We ran DFT (PBEsol) on Ru$_{3}$Sb(111) (space group Pm-3m, cubic) (9.0 Å film) and found that its work function is 4.57 eV.

We ran hybrid DFT (HSE06) on a two-dimensional crystal of GeBiSbSe$_{4}$ (space group R3m, rhombohedral) (1 layer) (remark: doubtful) and found that its ionization potential is 5.26 eV.

We ran optB88-vdW on PtGa$_{4}$ (space group Ccce, orthorhombic) (remark: doubtful) and found that its density of states within about 0.4 eV of the Fermi level is 0.371 states/eV per atom.

When Sc$_{4}$MgZnS$_{8}$ (space group F-43m, cubic) is calculated with DFT (PBEsol) (remark: doubtful), the static dielectric constant is 16.5.

We ran DFT (PBEsol) on SnSi3Ge4 (space group Pmm2) and found that its computed gap between filled and empty levels is 0.188 eV and its computed widest gap near the Fermi level is 0.204 eV.

We ran DFT (PBEsol) on PtPb$_{4}$(001) (space group Ccce, orthorhombic) (13.4 Å film) and found that its density of states within about 0.2 eV of the Fermi level is 0.503 states/eV per atom.

Experimentally, bulk ZrGeTe4 (Cmc21) has a band gap of 0.5 eV (photoresponse onset). When the (110) surface of ZrGeTe4 (space group Cmc21) (11.6 Å film) is calculated with PW91, the computed band gap is 0.46 eV.

We ran SevenNet-l3i5 (machine-learned potential) on CoNiGeSi (space group P2$_{1}$, monoclinic) and found that its formation energy is -0.38 eV/atom.

We ran DFT (PBEsol) on a neutral Si vacancy (site 2 of 4) in TiTaSi$_{4}$ (space group Amm2, orthorhombic) (30-atom cell) and found that its mean outward shift of the defect site's first shell of neighbours is -0.060 Å and its largest shift of a host atom is 0.271 Å.

When Ba$_{4}$Zr$_{2}$SnPbO$_{12}$ (space group I4/mmm, tetragonal) is calculated with vdW-DF-C09, the electron effective mass is 0.23 m_e.

We ran PET-OMat-S+D3(BJ) (machine-learned potential) on Ge substituting for Al in In2AlGaSSe3 (space group P3m1) (1 in 4) and found that its substitution energy is 1.59 eV.

When a Nb-on-Zr substitution in tetragonal zirconium(IV) oxide (under -0.5% of biaxial strain in the (001) plane, 25% Nb) is calculated with DFT (PBEsol), the net spin moment of the cell is 1 μB.

We ran DFT (PBEsol) on a neutral In self-interstitial in ordered In$_{0.5}$Ga$_{1.5}$S$_{3}$ (space group R3, rhombohedral) (30-atom cell) and found that its computed gap between filled and empty levels is 0.000 eV.

We ran MACE-MPA-0 (machine-learned potential) on W$_{2}$Mo (space group P-3m1, trigonal) and found that its volume is 15.9 Å³/atom.

We ran PBEsol+D3 on ordered GaSb$_{0.5}$P$_{0.5}$ (space group P-4m2, tetragonal) and found that its energy of mixing from GaP and GaSb in the F-43m structure is 61.19 meV/atom.

When fcc lanthanum(III) hydride(110) (7.9 Å film) is calculated with DFT (PBE), the electron affinity is 1.88 eV.

When a neutral S vacancy (site 1 of 2) in a sheet of arsenious sulfide (30-atom cell) is calculated with DFT (PBEsol), the electron affinity is 4.12 eV.

When a Li-on-Cd substitution (site 2 of 3) in MgCd$_{3}$Zn$_{2}$S$_{6}$ (space group P3m1, trigonal) (1 in 9) is calculated with DFT (PBE), the lattice constant a is 4.011 Å, the lattice constant c is 20.01 Å, the mean distance from the doped site to its 4 nearest neighbours is 2.412 Å and the change in volume per atom is -1.565 %.

When PbSiGeC (space group I2$_{1}$2$_{1}$2$_{1}$, orthorhombic) is calculated with DFT (PBEsol), the volume is 18.9 Å³/atom.

When a neutral B self-interstitial in boron nitride (space group Cmc2$_{1}$, orthorhombic) (under +1% of biaxial strain in the (11-20) plane, 32-atom cell) is calculated with rSCAN, the net spin moment of the cell is 1 μB and the largest spin moment on one atom is 0.408 μB.

When the (010) surface of PbTe (space group P63/mmc) (3.9 Å film) is calculated with DFT (r2SCAN), the mean distance to the nearest neighbour is 3.157 Å, the distance between the film's outermost nuclei is 1.868 Å and the shortest distance between two atoms is 3.157 Å.

We ran DFT (PBE) on MnCoSn$_{2}$O$_{6}$ (space group R3, rhombohedral) (remark: not the ground state) and found that its magnetic moment is 0.78 μB/atom.

We ran DFT-LDA on Ag$_{2}$In$_{5}$(100) (space group C2/m, monoclinic) (10.0 Å film) (remark: doubtful: the cells may differ in a second way, such as a distortion that only some of them made, so their differences needn't come from the stated change) and found that its work function is 4.12 eV.

In the lab, Si3N4 (cubic spinel, Fd-3m) shows a band gap of 4.8 eV (powder, soft X-ray absorption and emission spectroscopy). We ran DFT-LDA on beta-trisilicon tetranitride (space group P6$_{3}$/m, hexagonal) and found that its computed widest gap near the Fermi level is 4.172 eV and its computed gap between filled and empty levels is 4.172 eV.

When TaRuN (space group P4/nmm) is calculated with PET-MAD-S 1.6 (machine-learned potential), the lowest optical phonon at the zone centre (negative if imaginary) is 88.08 cm⁻¹.

When nickel diantimonide (space group Pnnm, orthorhombic) is calculated with DFT (PBE), the density of states within about 0.2 eV of the Fermi level is 0.428 states/eV per atom.

We ran MACE-MPA-0+D3(BJ) (machine-learned potential) on a neutral Te vacancy (next to 1 Cd and 3 Zn) in CdZnTe2 (space group R3m) (28-atom cell, from the pure elements) and found that its formation energy is 2.75 eV.

When ordered Si$_{0.5}$Ge$_{0.25}$Sn$_{0.25}$(11-20) (space group P3m1, trigonal) (6.2 Å film, hydrogen-capped) is calculated with DFT (r2SCAN), the electron affinity is 3.01 eV.

Experiment gives Ti2N (P42/mnm) a = 4.945, c = 3.034 Å (database) and a density of 4.91 g/cm³ (X-ray density). We ran DFT (PBE) on ε-Ti2N (space group P42/mnm) and found that its lattice constant a is 4.953 Å, its lattice constant c is 3.033 Å, its density is 4.898 g/cm³, its mean distance to the nearest neighbour is 2.079 Å and its shortest distance between two atoms is 2.079 Å.

When Hf$_{2}$CSi(100) (space group Imm2, orthorhombic) (9.3 Å film) is calculated with DFT (r2SCAN), the work function is 3.79 eV.

We ran DFT (PBEsol) on an As-on-S substitution (site 1 of 2) in a sheet of Hf$_{3}$S$_{5}$Se (20% As) (remark: doubtful) and found that its net spin moment of the cell is 0.360 μB and its largest spin moment on one atom is 0.086 μB.

We ran DFT (PBE) on CsK$_{2}$RbI$_{2}$Br$_{2}$ (space group I-4m2, tetragonal) and found that its mean electronic relative permittivity is 2.604, its long-wavelength refractive index (mean over directions) is 1.614 and its birefringence (extraordinary less ordinary index) is -0.006.